Crystal  Space group  Case  Theory  Remark  Result  expt.
S₄SnV  P2/m  on the lattice of VSnSe4  LDA  -  DOS within ~0.4 eV of E_F 0.638 states/eV per atom; largest local spin magnetic moment μ_spin 0.870 Bohr magnetons  -
Ge₂Ni₁₁Te₄  P4mm  at 4 GPa  rVV10  -  DOS within ~0.4 eV of E_F 0.692 states/eV per atom  -
CNNbTa  Pmn2₁  -  GGA-PBEsol  -  DOS within ~0.4 eV of E_F 0.505 states/eV per atom  -
CuO₄Rh₂  Fd-3m  at 3 GPa  GGA-PBEsol  doubtful: the average over energy may be far from the value at the Fermi level itself, and can even change the other way  DOS within ~0.4 eV of E_F 0.640 states/eV per atom; DOS spin polarization near E_F -26.91 %  -
FeLiS₂  C2/m  -  vdW-DF-cx  not the ground state; doubtful  DOS within ~0.4 eV of E_F 0.737 states/eV per atom  -
C₅Si₅SnTa  P3  -  r²SCAN  -  DOS within ~0.4 eV of E_F 0.225 states/eV per atom  -
CoAgAl  Pm  at 2.5 GPa  GGA-PBE  -  DOS within ~0.4 eV of E_F 0.892 states/eV per atom; DOS spin polarization near E_F -54.29 %; largest local spin magnetic moment μ_spin 1.084 Bohr magnetons  -
C₄Ge₄PbSi₇  P3m1  -  r²SCAN  -  DOS within ~0.4 eV of E_F 0.236 states/eV per atom  -
Sb₂Zn  Pa-3  -  GGA-PBE  -  DOS within ~0.4 eV of E_F 0.538 states/eV per atom  -
NbSi₄Ti  Pmma  -3% biaxial strain in the (001) plane  LAK  -  DOS within ~0.4 eV of E_F 0.316 states/eV per atom  -
Al₁₂W  Im-3  -  GGA-PBEsol  -  DOS within ~0.4 eV of E_F 0.317 states/eV per atom  -
Nb3AsP2  Cm  -1% biaxial strain in the (010) plane  LAK  doubtful: the average over energy may be far from the value at the Fermi level itself, and can even change the other way  DOS within ~0.4 eV of E_F 0.226 states/eV per atom  -
spinel tricobalt tetrasulfide  -  +2% biaxial strain in the (001) plane  r²SCAN  -  DOS within ~0.4 eV of E_F 0.660 states/eV per atom  -
ordered FeSn₀.₅Si₀.₅  P-6m2  at 9 GPa  GGA-PBE  -  DOS within ~0.4 eV of E_F 0.888 states/eV per atom; DOS spin polarization near E_F -59.17 %; largest local spin magnetic moment μ_spin 1.122 Bohr magnetons  -
HfN₃TiV  P-3m1  P-3m1 order with 0% unlike pairs  GGA-PBEsol  -  DOS within ~0.4 eV of E_F 0.501 states/eV per atom; configurational energy (P3m1 ordering taken as zero) 4.015 meV atom⁻¹  -
ordered PtS₀.₇₅Se₁.₂₅  P3m1  +2.4% biaxial strain in the (0001) plane  LDA  -  DOS within ~0.4 eV of E_F 0.259 states/eV per atom  -
HfIr₂NbO₈  C2/m  +2% uniaxial strain along [001], other dimensions held  GGA-PBEsol  -  DOS within ~0.4 eV of E_F 0.322 states/eV per atom; E_strain 4.130 meV atom⁻¹; stress along the uniaxial loading direction (positive for tension) 5.760 GPa  -
Au₃Cl₆Li₂  C2/m  -  GGA-PBE  doubtful  DOS within ~0.4 eV of E_F 0.382 states/eV per atom  -
Co3NiSi8  R-3m  +1% biaxial strain in the (0001) plane  GGA-PBE  -  DOS within ~0.4 eV of E_F 0.286 states/eV per atom; E_strain 2.417 meV atom⁻¹; mean in-plane normal stress in the tension-positive convention 3.202 GPa  -
C₃TaWZr  P-3m1  P-3m1 order with 33% unlike pairs  GGA-PBEsol  -  DOS within ~0.4 eV of E_F 0.318 states/eV per atom; configurational energy (P3m1 ordering taken as zero) -2.286 meV atom⁻¹  -
Si₈Ti₃V  Amm2  -  optB86b-vdW  -  DOS within ~0.4 eV of E_F 0.399 states/eV per atom  -
chromium vanadate  P-42₁m  -2.4% biaxial strain in the (100) plane  GGA-PBE  -  DOS within ~0.4 eV of E_F 0.375 states/eV per atom; DOS spin polarization near E_F 66.37 %; largest local spin magnetic moment μ_spin 2.279 Bohr magnetons; E_strain 9.696 meV atom⁻¹; mean in-plane normal stress in the tension-positive convention -6.517 GPa  unstrained CrVO4 (Cmcm): ordered moment = 2.1 μB (powder, for Cr, 4.2 K, low-resolution neutron diffraction)
Ir2O3  Pnma  -  GGA-PBE  -  DOS within ~0.4 eV of E_F 0.868 states/eV per atom  -
Ti2B  Fd-3m  on the lattice of Ti2C  LDA  -  DOS within ~0.4 eV of E_F 0.882 states/eV per atom  -
AsBiIP  P3m1  on the lattice of BiSbPI  LDA  -  DOS within ~0.4 eV of E_F 0.432 states/eV per atom  -
honeycomb sodium iridate  -  +2.25% uniaxial strain along [100], other dimensions held  GGA-PBE  -  DOS within ~0.4 eV of E_F 0.465 states/eV per atom; DOS spin polarization near E_F -40.76 %; largest local spin magnetic moment μ_spin 0.605 Bohr magnetons; E_strain 2.878 meV atom⁻¹; stress along the uniaxial loading direction (positive for tension) 4.077 GPa  unstrained Na2IrO3 (C2/m): ordered moment = 0.22 μB (single crystal, for Ir, single-crystal neutron diffraction)
Mo₆PbS₈  R-3  -  GFN1-xTB (tight binding)  -  DOS within ~0.4 eV of E_F 0.622 states/eV per atom  -
NbReS₈W₂  Pmm2  -  rev-vdW-DF2  -  DOS within ~0.4 eV of E_F 0.371 states/eV per atom  -
spinel MnO₄Ti₂  -  +1.5% uniaxial strain along [110], other dimensions held  BLYP  -  DOS within ~0.4 eV of E_F 0.566 states/eV per atom; DOS spin polarization near E_F -41.29 %; largest local spin magnetic moment μ_spin 4.074 Bohr magnetons  -
Zn3O4  Fd-3m  -  PBE+U  -  DOS within ~0.4 eV of E_F 0.817 states/eV per atom  -
GeSiSn₂Te₈  P-42m  -  LAK  -  DOS within ~0.4 eV of E_F 0.551 states/eV per atom  -
Pb5Ge2Si5  P3m1  at 2 GPa  LDA  -  DOS within ~0.4 eV of E_F 0.349 states/eV per atom  -